Ca$_2$MoSeO$_8$ [I-4], 1/1 superlattice; HSE06; mean atomic volume: 12.8 Å³/atom
D019 Ni$_3$Sn; PET-OMat-S (machine-learned potential); mean atomic volume: 12.9 Å³/atom; vs measured: volume = 12.89 Å³/atom (diffraction)